First-principles data

Ni1 Pd1 Te1 (P4/nmm, no. 129)
functional: r2SCAN
mean atomic volume: 16.9 Å^3/atom

KV3Sb5 (P6/mmm)
functional: r2SCAN+rVV10
mean atomic volume: 25.8 Å^3/atom

Cs2 F6 Pb1 (P-3m1, no. 164)
functional: HSEsol
mean atomic volume: 19.5 Å^3/atom

LiMn2O4 (Imma)
functional: r2SCAN+U+rVV10
mean atomic volume: 10.0 Å^3/atom
expt.: LiMn2O4 (Fd-3m): volume = 9.98 Å³/atom (diffraction)

Cr1 F3 Rb1 (P3_121, no. 152)
functional: r2SCAN+U
mean atomic volume: 15.2 Å^3/atom

BiScTe3 (R3m)
functional: rev-vdW-DF2
mean atomic volume: 31.9 Å^3/atom

Dy1 Tl1 (P4/mmm, no. 123)
functional: PBE
mean atomic volume: 27.2 Å^3/atom
expt.: Dy1 Tl1 (Pm-3m): volume = 26.22 Å³/atom (diffraction)

As1 Ge1 Te1 (P-3m1, no. 164)
functional: r2SCAN+rVV10
mean atomic volume: 25.7 Å^3/atom

As2 F1 Mn1 Ta1 (Ima2, no. 46)
functional: r2SCAN+rVV10
mean atomic volume: 17.7 Å^3/atom

Ag1 Li1 Mn1 Te2 (Fdd2, no. 43)
functional: r2SCANh
mean atomic volume: 27.6 Å^3/atom

La1 Ni4 Sc1 (F-43m, no. 216)
functional: PBEsol
mean atomic volume: 14.5 Å^3/atom

Cl4 Rb1 Re1 (Cmcm, no. 63)
functional: r2SCAN+rVV10
mean atomic volume: 25.7 Å^3/atom

TaVTe (P4/nmm)
functional: PBE
mean atomic volume: 21.1 Å^3/atom

Fe6 Ga4 Ti1 Zn2 (Immm, no. 71)
functional: r2SCAN
mean atomic volume: 13.6 Å^3/atom

LiMn2F6 (P21/c)
functional: PBE
mean atomic volume: 12.0 Å^3/atom

B6 Np1 U1 W1 (Pbam, no. 55)
functional: r2SCAN
mean atomic volume: 10.9 Å^3/atom

Nb1 O6 Sc1 Sn2 (R3, no. 146)
functional: r2SCAN+rVV10
mean atomic volume: 16.4 Å^3/atom

Cl3 Hg1 V1 (Cmcm, no. 63)
functional: r2SCAN+U+rVV10
mean atomic volume: 26.0 Å^3/atom

Cs3YV2O8 (P-3m1)
functional: r2SCAN+rVV10
mean atomic volume: 18.8 Å^3/atom

VOF2 (vanadium oxydifluoride) (Pna2_1, no. 33)
functional: r2SCAN+U
mean atomic volume: 12.7 Å^3/atom

In1 K1 Te2 (I-42d, no. 122)
functional: HSE06
mean atomic volume: 41.6 Å^3/atom
expt.: In1 K1 Te2 (I4/mcm): volume = 33.53 Å³/atom (diffraction)

Ge2 K2 O9 Pb2 (Cmcm, no. 63)
functional: r2SCAN
mean atomic volume: 15.6 Å^3/atom

LuAgS2 (R-3m)
functional: r2SCAN+rVV10
mean atomic volume: 20.3 Å^3/atom

RbAsO2 (rubidium metaarsenite) (Pbcm, no. 57)
functional: PBE
mean atomic volume: 21.7 Å^3/atom
expt.: volume = 19.13 Å³/atom (diffraction)